Calculations on a Rh<sub>Si</sub> center in zinc blende Si<sub>0.5</sub>Ge<sub>0.5</sub> (substituted fraction x = 1/16) with RS-DDH yield a calculated widest gap near the Fermi level of 0.490 eV and a calculated gap between filled and empty levels of 0.000 eV. In the lab, Si0.5Ge0.5 (alloy, amorphous) shows an optical gap of 1.43 eV (film, hydrogenated a-Si,Ge:H, about 50 at.% Ge, magnetron sputtered, Tauc plot).

Calculations on Bi substituting for Pt in SnPtS3Se in C2/m (1 in 8) with HSE06 yield a calculated widest gap near the Fermi level of 0.967 eV and a calculated gap between filled and empty levels of 0.000 eV.

With HSE06, we obtain for a W<sub>Al</sub> center in CaTi2O4-type magnesium aluminium oxide (substituted fraction x = 1/12) a calculated widest gap near the Fermi level of 2.917 eV, a calculated gap between filled and empty levels of 2.747 eV, a net spin moment of the cell of 3 μB and a largest spin moment on one atom of 1.612 μB.

With r2SCAN0, we obtain for trigonal ordered ZnSe<sub>0.5</sub>Te<sub>0.5</sub> in P3m1 a calculated widest gap near the Fermi level of 2.398 eV and a calculated gap between filled and empty levels of 2.398 eV. When ZnSe0.5Te0.5 (alloy, F-43m) is measured, the band gap is 2.12 eV.

With optB88-vdW, we obtain for an As<sub>O</sub> center (6-fold site) in trigonal Ba<sub>3</sub>SrNb<sub>2</sub>O<sub>9</sub> in P-3m1 (substituted fraction x = 1/18) (remark: doubtful) a calculated widest gap near the Fermi level of 0.429 eV.

With PBEsol, we obtain for a Sb<sub>As</sub> center in monoclinic aluminum orthoarsenate in P2<sub>1</sub> (substituted fraction x = 1/8) (remark: doubtful: the cell isn't fully relaxed) a calculated widest gap near the Fermi level of 3.718 eV and a calculated gap between filled and empty levels of 3.718 eV.

With HSE06, we obtain for a Sr<sub>Mg</sub> center in monoclinic MgVO<sub>2</sub> in C2/m (substituted fraction x = 1/8) a calculated widest gap near the Fermi level of 2.520 eV, a calculated gap between filled and empty levels of 2.520 eV, a net spin moment of the cell of 0.000 μB and a largest spin moment on one atom of 2.586 μB.

Calculations on a Re<sub>Si</sub> center in orthorhombic silicon(IV) selenide (substituted fraction x = 1/16) with HSE06+D3(BJ) yield a calculated widest gap near the Fermi level of 1.253 eV, a calculated gap between filled and empty levels of 1.253 eV, a net spin moment of the cell of 1 μB and a largest spin moment on one atom of 0.613 μB. In the lab, undoped SiSe2 (phase not stated) shows a band gap of 2.4 eV.

With PBEsol, we obtain for monoclinic Ga<sub>5</sub>AlP<sub>4</sub>As<sub>2</sub> in Pm a calculated widest gap near the Fermi level of 1.220 eV and a calculated gap between filled and empty levels of 1.220 eV.

With BEEF-vdW, we obtain for cubic trihafnium tetranitride in I-43d a calculated widest gap near the Fermi level of 1.105 eV and a calculated gap between filled and empty levels of 1.105 eV. Experimentally, Hf3N4 (I-43d) has a band gap of 2.05 eV (soft X-ray absorption and emission spectroscopy).

With r2SCAN0, we obtain for a Pt<sub>Ni</sub><sup>×</sup> center (site 1 of 3) in rhombohedral PtNi<sub>3</sub>O<sub>6</sub> in R3 (40-atom supercell) a calculated widest gap near the Fermi level of 1.960 eV, a calculated gap between filled and empty levels of 1.960 eV, a net spin moment of the cell of 0.000 μB and a largest spin moment on one atom of 1.768 μB.

Calculations on cubic strontium titanium trioxide in Pm-3m with sX-LDA yield a calculated widest gap near the Fermi level of 3.307 eV and a calculated gap between filled and empty levels of 3.307 eV. Experiment gives it a band gap of 3.2 eV (298 K).